Simulation summary

## RbMg<sub>3</sub>ZnPAs<sub>2</sub> (space group #25)
DFT-HSE06 results
computed band gap E<sub>g</sub>: 1.81 eV

## Zr<sub>3</sub>TiV<sub>4</sub>Ge<sub>4</sub> (space group #107)
SOGGA results
computed band gap E<sub>g</sub>: 0.00 eV

## MgScAg2 (space group Fm-3m)
DFT-HSE06 results
computed band gap E<sub>g</sub>: 0.00 eV

## Ti2TaNbC4 (space group Pmmm)
DFT-r2SCAN results
computed band gap E<sub>g</sub>: 0.00 eV

## NiAl<sub>2</sub> (space group #225)
DFT-r2SCAN results
computed band gap E<sub>g</sub>: 0.00 eV

## Y<sub>3</sub>GaSe<sub>2</sub> (space group #71), (001) in-plane biaxial strain of -1%
DFT-HSE06 results
computed band gap E<sub>g</sub>: 0.00 eV

## WMoRh2 (space group Pmm2)
HSEsol results
computed band gap E<sub>g</sub>: 0.00 eV

## K<sub>2</sub>Li<sub>2</sub>TiSe<sub>4</sub> (space group #21), using the K<sub>2</sub>Li<sub>2</sub>TiTe<sub>4</sub> cell parameters
RS-DDH+SOC results
computed band gap E<sub>g</sub>: 3.95 eV

## BaO<sub>2</sub> (barium peroxide) (space group #63)
DFT-r2SCAN results
computed band gap E<sub>g</sub>: 3.03 eV

## Ti<sub>3</sub>MoCu<sub>2</sub> (space group #164)
DFT-PBEsol results
computed band gap E<sub>g</sub>: 0.00 eV

## Cs<sub>2</sub>RbAlF<sub>6</sub> (space group #225)
evGW0@r2SCAN results
computed band gap E<sub>g</sub>: 11.01 eV

## Ta<sub>2</sub>ZnC (space group #160)
DFT-HSE06 results
computed band gap E<sub>g</sub>: 0.00 eV

## MgCd<sub>2</sub>S<sub>2</sub>Se (space group #119)
DFT (LDA) results
computed band gap E<sub>g</sub>: 1.27 eV

## Zn2InNO2 (space group Cmc21)
vdW-DF3-opt2 results
computed band gap E<sub>g</sub>: 0.31 eV

## Hf<sub>3</sub>ZrPd<sub>2</sub> (space group #99)
DFT-HSE06 results
computed band gap E<sub>g</sub>: 0.00 eV

## Sr<sub>4</sub>ZrPb<sub>3</sub>O<sub>12</sub> (space group #2), (010) in-plane biaxial strain of -1.6%
DFT-PBEsol results
computed band gap E<sub>g</sub>: 1.49 eV

## BaAg<sub>2</sub>TiF<sub>8</sub> (space group #10), (100) in-plane biaxial strain of +1.5%
B3PW91 results
computed band gap E<sub>g</sub>: 4.06 eV

## Hf<sub>3</sub>N<sub>4</sub> (hafnium(IV) nitride) (space group #166)
DFT-HSE06 results
computed band gap E<sub>g</sub>: 1.98 eV
expt.: Hf3N4 (cubic Th3P4 type, I-43d): band gap 1.8 eV (nearly direct; spectroscopy combined with theory, soft X-ray spectroscopy)

## Ag2Au2SnPbO4 (space group C2), -0.5% biaxial strain in the (001) plane
DFT-r2SCAN results
computed band gap E<sub>g</sub>: 0.97 eV

## LiNbO3-type zinc metastannate
Hartree-Fock results
computed band gap E<sub>g</sub>: 12.18 eV
expt.: band gap 3.4 eV

## Ca<sub>2</sub>Cu<sub>2</sub>SbAs (space group #187)
HISS results
remark: doubtful
computed band gap E<sub>g</sub>: 0.63 eV

## AuCuHgSiS<sub>4</sub> (space group #82)
LDA (VWN) results
computed band gap E<sub>g</sub>: 0.00 eV

## Mo<sub>6</sub>AlSi (space group #200)
HSE03 results
computed band gap E<sub>g</sub>: 0.00 eV

## ZrS<sub>2</sub> (zirconium disulfide) (space group #186), +3% axial strain in the [11-20] direction
HISS results
computed band gap E<sub>g</sub>: 2.29 eV
expt.: unstrained ZrS2 (P-3m1): band gap 1.78 eV (single crystal, optical absorption)

## Mo<sub>4</sub>CuGa (space group #97), using the Ta<sub>4</sub>CuGa cell parameters
WC results
computed band gap E<sub>g</sub>: 0.00 eV

## Cs<sub>2</sub>Ca<sub>2</sub>AsSb (space group #99)
DD-RSH-CAM results
computed band gap E<sub>g</sub>: 2.57 eV

## MgSnO2 (space group I4mm), -0.5% biaxial strain in the (100) plane
rVV10 results
computed band gap E<sub>g</sub>: 1.73 eV

## Sr<sub>2</sub>PtCu<sub>3</sub> (space group #166), using the Sr<sub>2</sub>PtPd<sub>3</sub> cell parameters
DFT-HSE06 results
computed band gap E<sub>g</sub>: 0.00 eV

## Ru<sub>2</sub>Si (space group #225), P = 8 GPa
DFT-HSE06 results
computed band gap E<sub>g</sub>: 0.00 eV

## PbZnHg<sub>2</sub>S<sub>4</sub> (space group #121)
DFT-r2SCAN results
computed band gap E<sub>g</sub>: 0.90 eV

## V<sub>2</sub>CuC (space group #160)
DFT-HSE06 results
computed band gap E<sub>g</sub>: 0.00 eV

## Pd5Sn (space group C2/m), +3% biaxial strain in the (010) plane
DFT-HSE06 results
computed band gap E<sub>g</sub>: 0.00 eV